DFT results

* rhombohedral cadmium(II) chloride (space group No. 166): LDA average volume per atom 23.0 Å3/atom [measured: volume = 24.94 Å³/atom (diffraction)]
* tetragonal AlYN₂ (space group No. 123), in the YScN₂ lattice: HSE06 calculated lowest direct band-gap energy E_dir 0.965 eV
* L12 Au₃Pd (space group No. 221): EAM (force field) (remark: without LO-TO splitting) ω_max(Γ) 146 cm^-1
* HfZr2O6 (space group Immm): PBE average volume per atom 11.1 Å3/atom